Calculated properties

Crystal & Space group & System & Method & V/N [Å³/atom] & measured \\
\hline
Ruddlesden-Popper SrLa2Al2O7 & - & - & DFT (r2SCAN) & 12.1 & - \\
hexagonal Nb3Mo2N6 & P-6m2 & - & DFT (PBE) & 10.4 & - \\
orthorhombic PbBiO2F & Pmn2_1 & - & DFT (r2SCAN) & 17.6 & - \\
B2 PdIn & - & - & DFT (r2SCAN) & 17.4 & - \\
thortveitite-type Y2Si2O7 & - & - & DFT (r2SCAN) & 13.0 & volume 12.92 Å³/atom (280 K, diffraction) \\
orthorhombic Na3AuO2 & Ibam & - & HSE06+D3 & 13.7 & Na3AuO2 (P42/mnm): volume 17.97 Å³/atom (diffraction) \\
orthorhombic TlCu2I3 & Cmcm & - & r2SCAN+rVV10 & 31.3 & - \\
hexagonal GdBeB & P-6m2 & - & DFT (r2SCAN) & 14.5 & - \\
orthorhombic LiPtGe & Pnma & spin polarisation off & DFT (r2SCAN) & 16.2 & - \\
cubic Ge2H2O3 & Fd-3m & - & r2SCAN+D4 & 12.0 & - \\
cubic ScMgCuHg & F-43m & - & DFT (r2SCAN) & 18.2 & - \\
UCoNi & Imma & - & DFT (r2SCAN) & 13.9 & - \\
orthorhombic RbPd2Tl & Cmmm & - & DFT (r2SCAN) & 30.6 & - \\
cubic Li2ScAl & Fm-3m & - & DFT (PBE) & 16.9 & - \\
tetragonal Sm2Cu2Cd & P4/mbm & - & DFT (r2SCAN) & 22.0 & - \\
tetragonal Lu2Mo2O7 & I4_1/a & - & r2SCAN+U & 12.1 & - \\
orthorhombic TiOsP & Pnma & - & DFT (r2SCAN) & 13.9 & - \\
trigonal Mg3Ge2O5(OH)4 & P31m & - & r2SCAN+rVV10 & 10.4 & - \\
tetragonal GaSbO4 & I4_1md & - & DFT (r2SCAN) & 10.8 & - \\
orthorhombic BaCe2EuO6 & Pmc2_1 & - & DFT (r2SCAN) & 16.4 & - \\
hexagonal RbI & P6_3/mmc & - & r2SCAN+rVV10 & 61.2 & RbI (Fm-3m): volume 49.47 Å³/atom (diffraction) \\
hexagonal NaSnN & P6_3mc & - & r2SCAN+rVV10 & 17.4 & volume 17.44 Å³/atom (220 K, diffraction) \\
monoclinic PdSeS & P2_1 & - & vdW-DF3-opt2 & 20.4 & - \\
monoclinic KVO3 & C2/c & - & r2SCAN+U & 17.0 & KVO3 (Pbcm): volume 15.87 Å³/atom (diffraction) \\